Formula; Space group; System; Method; Remark; Highest optical phonon frequency at Γ [1/cm]; experiment
rock-salt niobium(IV) carbide; -; -; GGA-PBEsol; without LO-TO splitting; 541; zone-centre TO phonon 567 cm⁻¹ (zone-centre optical mode, TO and LO not distinguished)
MgCd2SnO4; Amm2; -; MACE-MPA-0+D3(BJ) (machine-learned potential); "doubtful: it relaxed to a cell whose proportions differ from the given one's by over 8%; without LO-TO splitting"; 594; -
Al2CS; R3m; -; GGA-PBEsol; without LO-TO splitting; 730; -
ordered SrZr0.5Hf0.5S3; P-3m1; -; SevenNet-0 (machine-learned potential); without LO-TO splitting; 373; -
antiperovskite Sc3BPb; -; -; PET-MAD-S 1.6 (machine-learned potential); without LO-TO splitting; 479; -
AuLi2AsSe4; P-42m; on the lattice of AuLi2AsS4; SevenNet-l3i5 (machine-learned potential); without LO-TO splitting; 427; -
Si5C3Ge2; R3m; -; MACE-MPA-0 (machine-learned potential); without LO-TO splitting; 737; -
Ge3Si; P3m1; -; PET-OMat-S (machine-learned potential); without LO-TO splitting; 379; -
wurtzite gallium(III) arsenide; -; -; LDA; without LO-TO splitting; 274; GaAs (P63mc): highest zone-centre phonon 267 cm⁻¹ (nanostructure, Raman scattering at room temperature)
VWCAs; R3m; -; PET-OMAD-S (machine-learned potential); without LO-TO splitting; 702; -
NiTi martensite; -; (010)-plane biaxial strain: -3%; PET-MAD-S 1.6 (machine-learned potential); without LO-TO splitting; 264; -
PbC3; P-4m2; -; PET-OMAD-S (machine-learned potential); without LO-TO splitting; 891; -